First-principles data

trigonal Sn4Sb (P-3m1) was studied in r²SCAN, where its modulus of rigidity equals 23 GPa and its elastic modulus equals 56 GPa.
Within r²SCAN, cubic MnIr2Se4 (Fd-3m) is found to have a magnetization M of 0.0 μB/atom.
monoclinic TiSb2O5 (P21/m) was studied in HSE06, of the electrons alone, at long wavelengths, where its birefringence δ equals 0.186 and its refraction index equals 1.840.
Within r2SCAN+rVV10, Cs2TlInSb2 (P-1) (no spin) is found to have a volume per atom of 39 Å³/atom.
As measured, LuB2C2 (P4/mbm) has a volume of 9.76 Å³/atom (diffraction). tetragonal LuB2C2 (P4/mbm) was studied in r²SCAN, where its volume per atom equals 10 Å³/atom.
tetragonal ScTaCo2BiSb (I-4) was studied in r²SCAN, where its bulk modulus B equals 140 GPa.
orthorhombic BeB2CN4 (Pmmn) was studied in HSE06, where its magnetization M equals 0.0 μB/atom.
Within r2SCAN+rVV10, orthorhombic Zn12GaAl3Sb8Te10 (P21212) is found to have an enthalpy of formation of -0.4 eV atom⁻¹.
Within r2SCAN+rVV10, Li2CeP2 (P-3m1) is found to have a magnetization M of 0.0 μB/atom.
Within r2SCAN+rVV10, LaAlN2 (I-42d) is found to have a bulk modulus B of 144 GPa.
The (10-1) surface of Mg2Cd8Sb3As17 (C2) was studied in r2SCAN+rVV10 (remark: may be polar), where its E_surf equals 0.8 J/m².
Within HSE06, CdZnGa3As3S2 (Pmn21) is found to have a calculated band-gap energy of 1.3 eV.